Computed values

TaRuP in #62 was studied in AM05 (remark: doubtful: it includes the strain energy of another functional's geometry), where its E_form equals -0.88 eV per atom.
W2VSnS8 in #44 (-0.75% biaxial strain in the (010) plane) was studied in r2SCAN+D3(BJ), where its D(E) averaged from about 0.4 eV below to about 0.4 eV above EF equals 0.206 states/eV per atom, its spin polarization near the Fermi level equals 33.97 %, its largest on-site spin moment equals 1.245 μ_B, its energy relative to the unstrained structure equals 1.587 meV per atom and its mean in-plane normal stress in the tension-positive convention equals -1.818 GPa.
Pb4SnS2Se3 in #166 (-2% biaxial strain in the (0001) plane) was studied in DFT (r2SCAN), where its energy relative to the unstrained structure equals 5.817 meV per atom and its mean in-plane normal stress in the tension-positive convention equals -1.657 GPa.
Within MACE-MPA-0+D3(BJ) (machine-learned potential), C6H12N2O4 in #2 (at 4 GPa) is found to have a cell volume per atom of 7.4 Å3/atom. As measured, C6H12N2O4 (P-1) at ambient pressure has a volume of 8.17 Å³/atom (120 K, diffraction).
Within HSE06+D3, CIN in #129 (on the lattice of CBrN) is found to have a conduction-band effective mass of 1.06 m_0.
Within DFT-PBEsol, MnCoZn6 in #225 is found to have a cell volume per atom of 12.7 Å3/atom.
Cs2TeO4 in #139 was studied in DFT-PBEsol, where its static dielectric constant ε0 equals 19.8.
MgSc2SiO6 in #187 was studied in SevenNet-0 (machine-learned potential), where its cell volume per atom equals 11.1 Å3/atom.